[WC] Al₂InN₄Sc (space group P2/m), strained +2.4% in shear between [001] and [010]: calculated bandgap energy = 1.8 eV
[HSE06@PBE] cubic Br₃CdCs: calculated bandgap energy = 1.7 eV [expt.: Br3CdCs (P63/mmc): optical gap 4.1 eV (experimental value quoted from earlier work)]
[DFT (LDA)] Ge₂Si₄W₃ (space group I4/mmm), +1.5% isotropic strain within the (001) plane: calculated bandgap energy = 0.0 eV
[DFT-PBEsol] Al₂As₂Ga₃Sb₃ (space group R3m): calculated bandgap energy = 0.0 eV
[PBE0] cubic BaO₃Ti (space group Pm3̄m), strained +2.25% in shear between [110] and [001]: calculated bandgap energy = 3.9 eV [expt.: unstrained BaO3Ti (Pm-3m): band gap 3.41 eV (thermal gap from high-temperature equilibrium conductivity (above 600 C), conductivity minimum vs PO2)]
[DFT-PBE] V3Mn3Pb2 (space group Pm), on the lattice of V3Mn3Sn2 (remark: doubtful): calculated bandgap energy = 0.0 eV
[DFT-PBEsol] Ag₃Cu₃Sn₂ (space group Pmm2): calculated bandgap energy = 0.0 eV
[DFT-PBEsol] Ga₅N₂P₃ (space group Imm2), under 3 GPa (remark: doubtful: the gap is so narrow that the bands may be crossed or inverted): calculated bandgap energy = 0.1 eV